DFT results

crystal & space group & experimental value & method & remark & result \\
\hline
ZrVSe & I4/mmm & - & r2SCAN+rVV10 & - & largest atomic magnetic moment 0.64 Bohr magnetons; J$_s$ 0.00 T; abs(P(E$_F$)) 0.0 %; FM stabilisation energy against the most favourable competing order -8.5 meV per magnetic atom \\
LuFeB$_4$ & Pbam & - & DFT (r2SCAN) & the magnetic order is undecided & largest atomic magnetic moment 1.45 Bohr magnetons; J$_s$ 0.00 T; abs(P(E$_F$)) 0.0 %; FM stabilisation energy against the most favourable competing order -1.9 meV per magnetic atom \\
Fe$_2$PdSb$_2$Te$_4$ & P2$_1$/c & - & r2SCAN+rVV10 & - & largest atomic magnetic moment 2.14 Bohr magnetons; J$_s$ 0.00 T; abs(P(E$_F$)) 0.0 %; FM stabilisation energy against the most favourable competing order -31 meV per magnetic atom \\
LaZrAs & I4/mmm & - & DFT (r2SCAN) & the magnetic order is undecided & largest atomic magnetic moment 0.22 Bohr magnetons; J$_s$ 0.00 T; abs(P(E$_F$)) 0.0 %; FM stabilisation energy against the most favourable competing order -3 meV per magnetic atom \\
CeIrSb & Pnma & - & DFT (r2SCAN) & - & largest atomic magnetic moment 0.80 Bohr magnetons; J$_s$ 0.00 T; abs(P(E$_F$)) 0.0 %; FM stabilisation energy against the most favourable competing order -6 meV per magnetic atom \\
Nb$_2$HSe$_4$ & Pmma & - & DFT (r2SCAN) & - & largest atomic magnetic moment 0.21 Bohr magnetons; J$_s$ 0.07 T; abs(P(E$_F$)) 47 %; FM stabilisation energy against the most favourable competing order 0.0 meV per magnetic atom \\
Nd2Ni3IrP4 & P-4m2 & - & DFT (r2SCAN) & 4f moments left out; the magnetic order is undecided & largest atomic magnetic moment 0.24 Bohr magnetons; J$_s$ 0.00 T; abs(P(E$_F$)) 0.0 %; FM stabilisation energy against the most favourable competing order -1 meV per magnetic atom \\
UCu$_2$Si$_2$ & I4/mmm & ordered moment 2 μB (for U, neutron powder diffraction), net moment 0.35 μB/atom (at 2 K, by magnetisation measurements, on a single crystal) & DFT (r2SCAN) & - & largest atomic magnetic moment 2.35 Bohr magnetons; J$_s$ 0.00 T; abs(P(E$_F$)) 0.0 %; FM stabilisation energy against the most favourable competing order -4 meV per magnetic atom \\
Mg2MnNi2 & I4/mmm & - & DFT (PBEsol) & the magnetic order is undecided & largest atomic magnetic moment 3.13 Bohr magnetons; J$_s$ 0.00 T; abs(P(E$_F$)) 0.0 %; FM stabilisation energy against the most favourable competing order -1 meV per magnetic atom \\
Mn$_3$TlC & Pm$\bar{3}$m & - & DFT (r2SCAN) & - & largest atomic magnetic moment 3.32 Bohr magnetons; J$_s$ 0.00 T; abs(P(E$_F$)) 0.0 %; FM stabilisation energy against the most favourable competing order -11 meV per magnetic atom \\
NpGa2Ge & P4/mmm & - & DFT (r2SCAN) & - & largest atomic magnetic moment 3.39 Bohr magnetons; J$_s$ 0.00 T; abs(P(E$_F$)) 0.0 %; FM stabilisation energy against the most favourable competing order -98 meV per magnetic atom \\
UPt$_2$ & I4/mmm & - & DFT (r2SCAN) & - & largest atomic magnetic moment 1.86 Bohr magnetons; J$_s$ 0.00 T; abs(P(E$_F$)) 0.0 %; FM stabilisation energy against the most favourable competing order -38 meV per magnetic atom \\
La$_4$Th$_2$C$_3$ & P$\bar{3}$m1 & - & r2SCAN+rVV10 & - & largest atomic magnetic moment 0.04 Bohr magnetons; J$_s$ 0.04 T; abs(P(E$_F$)) 33 % \\
KGdO2 & R-3m & - & DFT (r2SCAN) & - & largest atomic magnetic moment 6.86 Bohr magnetons; J$_s$ 0.00 T; FM stabilisation energy against the most favourable competing order -4 meV per magnetic atom \\
Mn4Cu3As4 & P-42m & - & DFT (r2SCAN) & - & largest atomic magnetic moment 3.94 Bohr magnetons; J$_s$ 0.00 T; abs(P(E$_F$)) 0.0 %; FM stabilisation energy against the most favourable competing order -178 meV per magnetic atom \\
Ba$_3$La$_2$Gd$_2$O$_9$ & R3 & - & DFT (r2SCAN) & - & largest atomic magnetic moment 6.85 Bohr magnetons; J$_s$ 0.00 T; FM stabilisation energy against the most favourable competing order -1 meV per magnetic atom \\
La$_2$OsSiAs & P4/nmm & - & DFT (r2SCAN) & - & largest atomic magnetic moment 0.09 Bohr magnetons; J$_s$ 0.03 T; abs(P(E$_F$)) 15 % \\
Cs$_4$NaGdO$_4$ & P2$_1$2$_1$2 & - & DFT (r2SCAN) & the magnetic order is undecided & largest atomic magnetic moment 6.80 Bohr magnetons; J$_s$ 0.32 T; FM stabilisation energy against the most favourable competing order 0.0 meV per magnetic atom \\
GdPt$_3$ & P6$_3$/mmc & - & DFT (r2SCAN) & - & largest atomic magnetic moment 7.01 Bohr magnetons; J$_s$ 0.00 T; abs(P(E$_F$)) 2 %; FM stabilisation energy against the most favourable competing order -3 meV per magnetic atom \\
Pt$_3$Au$_2$ & P$\bar{3}$m1 & - & DFT (r2SCAN) & the magnetic order is undecided & largest atomic magnetic moment 0.15 Bohr magnetons; J$_s$ 0.04 T; abs(P(E$_F$)) 10 %; FM stabilisation energy against the most favourable competing order 0.7 meV per magnetic atom \\
GeVSe & P4/nmm & - & DFT (r2SCAN) & - & largest atomic magnetic moment 1.77 Bohr magnetons; J$_s$ 0.00 T; abs(P(E$_F$)) 0.0 %; FM stabilisation energy against the most favourable competing order -70.4 meV per magnetic atom \\
ZrTi$_2$Al & Cmcm & - & DFT (r2SCAN) & - & largest atomic magnetic moment 0.39 Bohr magnetons; J$_s$ 0.00 T; abs(P(E$_F$)) 0.0 %; FM stabilisation energy against the most favourable competing order -4 meV per magnetic atom \\
PrCoSb$_2$ & P4/nmm & - & DFT (r2SCAN) & 4f moments left out & largest atomic magnetic moment 1.44 Bohr magnetons; J$_s$ 0.00 T; abs(P(E$_F$)) 0.0 %; FM stabilisation energy against the most favourable competing order -15 meV per magnetic atom \\
Sr$_2$ScSn$_2$ & P4/mbm & - & DFT (r2SCAN) & - & largest atomic magnetic moment 0.24 Bohr magnetons; J$_s$ 0.00 T; FM stabilisation energy against the most favourable competing order -3 meV per magnetic atom \\
UW$_2$Si$_2$C & P4/mmm & - & DFT (r2SCAN) & the magnetic order is undecided & largest atomic magnetic moment 1.98 Bohr magnetons; J$_s$ 0.28 T; abs(P(E$_F$)) 46 %; FM stabilisation energy against the most favourable competing order 2 meV per magnetic atom \\
Li$_2$EuSiS$_4$ & I$\bar{4}$2m & - & DFT (r2SCAN) & the magnetic order is undecided & largest atomic magnetic moment 6.88 Bohr magnetons; J$_s$ 0.51 T; FM stabilisation energy against the most favourable competing order 0.0 meV per magnetic atom \\
CeIr2Si2 & I4/mmm & - & DFT (r2SCAN) & - & largest atomic magnetic moment 0.74 Bohr magnetons; J$_s$ 0.00 T; abs(P(E$_F$)) 0.0 %; FM stabilisation energy against the most favourable competing order -11 meV per magnetic atom \\
gadolinium oxybromide (GdOBr) & P4/nmm & - & r2SCAN+rVV10 & - & largest atomic magnetic moment 6.85 Bohr magnetons; J$_s$ 0.00 T; FM stabilisation energy against the most favourable competing order -5 meV per magnetic atom \\
LaCrGe$_3$ & P6$_3$/mmc & ordered moment 1.25 μB (hexagonal BaNiO3-type, for Cr), saturation moment per atom 0.25 μB (hexagonal) & DFT (PBE) & - & largest atomic magnetic moment 1.45 Bohr magnetons; J$_s$ 0.15 T; abs(P(E$_F$)) 63 %; FM stabilisation energy against the most favourable competing order 5 meV per magnetic atom \\
half-Heusler MnIrSn & - & - & DFT (r2SCAN) & - & largest atomic magnetic moment 3.90 Bohr magnetons; J$_s$ 0.00 T; abs(P(E$_F$)) 0.0 %; FM stabilisation energy against the most favourable competing order -175 meV per magnetic atom \\
Ac2CuSi2 & Cmcm & - & DFT (r2SCAN) & - & largest atomic magnetic moment 0.13 Bohr magnetons; J$_s$ 0.07 T; abs(P(E$_F$)) 36 % \\
PaAuHg$_2$ & Fm$\bar{3}$m & - & DFT (r2SCAN) & - & largest atomic magnetic moment 1.04 Bohr magnetons; J$_s$ 0.00 T; abs(P(E$_F$)) 0.0 %; FM stabilisation energy against the most favourable competing order -22 meV per magnetic atom \\